Computed values

crystal & symmetry & system & measured & method & remark & computed E$_g$ (direct) [eV] \\
\hline
Na$_2$SO$_4$-V & - & - & - & r2SCANh & - & 6.94 \\
skutterudite Fe4CeP12 & - & geometry: r2SCAN & band gap = 0.13 eV (filled skutterudite, single crystal, fit to activated behaviour) & B3LYP & - & 1.84 \\
fluorite-type SrCl$_2$ & Fm$\bar{3}$m & - & band gap = 7.5 eV & BEEF-vdW & - & 5.62 \\
Bi$_6$Cu$_3$S$_{10}$I & Pnma & - & - & HSEsol & - & 1.37 \\
Ag$_8$GeS$_6$ & Pna2$_1$ & - & band gap = 1.39 eV (single crystal, photocurrent quantum yield spectra) & rVV10 & it relaxed far from the starting structure & 0.44 \\
paratellurite (TeO$_2$) & - & geometry: r2SCAN & smallest direct gap = 3.79 eV (alpha-TeO2 (paratellurite), powder, diffuse reflectance spectroscopy) & LC-ωPBE & - & 9.27 \\
chalcopyrite ZnSnAs$_2$ & - & based on the r²SCAN-rVV10 crystal structure & band gap = 0.7 eV (polycrystal, thermal gap from Arrhenius slope of high-temperature conductivity) & QSGW & - & 0.93 \\
K$_3$B$_6$O$_{10}$Cl & R3m & - & - & r2SCAN+D4 & - & 6.14 \\